Simulation summary

Nb₂CaBaO₆ (space group P4/mmm) by MACE-MPA-0 (machine-learned potential) (remark: without LO-TO splitting) => highest Γ-point phonon frequency 620 cm-1
ScZn3Ag4 (space group Im-3m) by PET-OMat-S (machine-learned potential) (remark: without LO-TO splitting) => highest Γ-point phonon frequency 218 cm-1
wurtzite InN (space group P63mc), -0.75% biaxial strain in the (10-10) plane by PBEsol (remark: without LO-TO splitting) => highest Γ-point phonon frequency 566 cm-1 [experimental value: InN (F-43m): highest zone-centre phonon 457 cm⁻¹ (film, Raman scattering)]
PbZnPdRu (space group P4mm), (001) plane strained biaxially by +1.6%, remaining dimensions unchanged by PET-MAD-S 1.6 (machine-learned potential) (remark: without LO-TO splitting) => highest Γ-point phonon frequency 178 cm-1
SnPb5C4Ge2 (space group P3m1) by PET-MAD-S 1.6 (machine-learned potential) (remark: without LO-TO splitting) => highest Γ-point phonon frequency 591 cm-1
B3NP2 (space group Imm2), +1% biaxial strain in the (100) plane by PBEsol (remark: without LO-TO splitting) => highest Γ-point phonon frequency 942 cm-1
SnPN3 (space group Amm2) by r²SCAN (remark: without LO-TO splitting) => highest Γ-point phonon frequency 1098 cm-1
rock-salt LiF, uniaxial strain ε = +1% along [001] by PBE (remark: without LO-TO splitting) => highest Γ-point phonon frequency 288 cm-1 [experimental value: unstrained LiF (Fm-3m): highest zone-centre phonon 305.2 cm⁻¹]
CrCl₃, isolated sheet by PBE (remark: without LO-TO splitting) => highest Γ-point phonon frequency 366 cm-1
ZrBeSi (space group P63/mmc), -3% biaxial strain in the (11-20) plane by PBEsol (remark: without LO-TO splitting) => highest Γ-point phonon frequency 726 cm-1
rutile-type RuO₂ by MACE-MPA-0 (machine-learned potential) (remark: without LO-TO splitting) => highest Γ-point phonon frequency 571 cm-1 [experimental value: highest zone-centre phonon 716 cm⁻¹ (rutile, single crystal, B2g, highest of Raman-active modes only, Raman scattering)]
cristobalite-type BAsO4 (space group I-4) by PBEsol (remark: without LO-TO splitting) => highest Γ-point phonon frequency 941 cm-1